We ran r2SCAN on monoclinic Ti2SrBaSi2O10 (space group Pc) and found that its average volume per atom is 12.7 Å3/atom. We ran r2SCAN on a monoclinic GaCaGeN3(100) slab (space group Cc) (remark: may be polar) and found that its surface energy γ is 1.65 J/m². When monoclinic Hf12SrS8 (space group P2/m) is calculated with r2SCAN, the elastic shear modulus is 66 GPa and the modulus of elasticity is 164 GPa. We ran LDA on Ti2AuC (space group P4/nmm) and found that its elastic shear modulus is 89 GPa and its modulus of elasticity is 234 GPa. When interstitial H in Zr3N2 (space group Fddd) is calculated with r2SCAN, the H binding energy (one added atom) is 0.59 eV, the volume occupied by a single inserted H atom is -0.6 Å3 and the net cell magnetic moment change ΔM for one added H atom is 0.00 μB. When monoclinic W3Te2Se4 (space group Cm) (elements: metals) is calculated with r²SCAN+rVV10, the lowest energy change on exchanging the positions of two dissimilar atoms is 7.63 eV. We ran r²SCAN+rVV10 on orthorhombic Ag2GeO3 (silver metagermanate) (space group Cmc21) and found that its formation energy is -0.97 eV/atom. We ran r2SCAN on Co7IrPt24 (space group Pm-3m) and found that its average volume per atom is 14.6 Å3/atom. We ran r²SCAN+rVV10 on orthorhombic GaZrSc3Si2Te (space group Cmcm) (remark: the magnetic order is undecided) and found that its largest local moment is 0.06 μB, its μ0M is 0.02 T, its magnitude of the spin polarization at the Fermi level is 8 % and its energy gain of the FM state over the most stable alternative spin configuration is 1 meV per magnetic atom. We ran HSE06 on tetragonal Al2Fe3Si3 (space group P-4n2) and found that its calculated band gap Eg is 0.80 eV. Measurements on Al2Fe3Si3 (P-1) find a band gap of 0.18 eV (polycrystal, Arrhenius plot of resistivity). We ran HSE06 on monoclinic AlZn2CuS4 (space group Pc) and found that its calculated minimum direct energy gap is 3.11 eV. We ran r2SCAN on a tetragonal AlInCl4(123) slab (space group I41/a) (remark: perhaps lowered by a distortion) and found that its surface energy γ is 0.09 J/m². When a rhombohedral Pt4Y3(11-20) slab (space group R-3) is calculated with r2SCAN, the surface energy γ is 1.29 J/m². We ran r²SCAN+rVV10 on monoclinic ScCs3Te3 (space group C2/m) and found that its calculated minimum direct energy gap is 2.09 eV. We ran HSE06 on 1T-platinum(IV) sulfide and found that its calculated band gap Eg is 1.22 eV. When PtS2 (P-3m1) is measured, the band gap is 0.95 eV. When the (103) surface of Be2GeTe4 (space group P-42c) is calculated with r²SCAN+rVV10, the surface energy γ is 0.54 J/m². When the (110) surface of K2PdTe2 (space group Immm) is calculated with r²SCAN+rVV10, the surface energy γ is 0.30 J/m². When hexagonal In3Au2 (space group P63/mmc) is calculated with r2SCAN, the elastic shear modulus is 20 GPa and the modulus of elasticity is 55 GPa. We ran r2SCAN on monoclinic IrTiO4 (space group Pc) and found that its average volume per atom is 10.6 Å3/atom. We ran r²SCAN+rVV10 on monoclinic GaIn6GdSe20 (space group P2) and found that its largest local moment is 6.98 μB, its μ0M is 0.00 T and its energy gain of the FM state over the most stable alternative spin configuration is -1 meV per magnetic atom. When a neutral N vacancy (VN) in orthorhombic Zr3CrN6 (space group Cmc21) (N-rich) is calculated with r2SCAN, the formation energy E_f is 1.52 eV. We ran r2SCAN on orthorhombic Ni2BaP4 (space group Cccm) and found that its incompressibility is 104 GPa. We ran r2SCAN on tetragonal Sn3ZrO8 (space group P-421m) and found that its incompressibility is 208 GPa. We ran r2SCAN on monoclinic Zn7CdP16 (space group C2) and found that its formation energy is -0.31 eV/atom. We ran r2SCAN on cubic V2Ga3Y3O12 (space group Ia-3d) (remark: the magnetic order is undecided) and found that its net magnetization is 0.20 μB per atom. We ran r²SCAN+rVV10 on tetragonal Sn3Pb2AuPt4Zr3Sc2Li (space group I-4m2) and found that its incompressibility is 124 GPa. When hexagonal V3Sr5O13 (space group P-6) is calculated with HSEsol, the formation energy is -2.95 eV/atom. When monoclinic Mg2YSbN4 (space group P2/c) is calculated with r²SCAN+rVV10, the ρ is 5.62 g cm⁻³, the decomposition energy (negative if stable) is 44 meV atom⁻¹ and the cohesive energy Ec is 4.66 eV/atom. When tetragonal GaSc7N7 (space group P4/mmm) is calculated with r2SCAN, the ρ is 4.54 g cm⁻³, the cohesive energy Ec is 6.25 eV/atom and the density of states at the Fermi level is 0.132 per eV per atom. When BaMo(PO4)2 (space group C2/m) is calculated with r²SCAN+U, the largest local moment is 1.10 μB, the μ0M is 0.00 T and the energy gain of the FM state over the most stable alternative spin configuration is -7 meV per magnetic atom. Experiment gives it an ordered moment of 1.42 μB (for Mo, with a calculated covalent form factor, at 1.5 K, by neutron diffraction, on a powder). We ran r²SCAN+rVV10 on a hexagonal Nb3SeS3(21-30) slab (space group P63/m) and found that its surface energy γ is 1.00 J/m². We ran r2SCAN on a rhombohedral ScLaSrGeO6(02-21) slab (space group R3) and found that its surface energy γ is 1.27 J/m².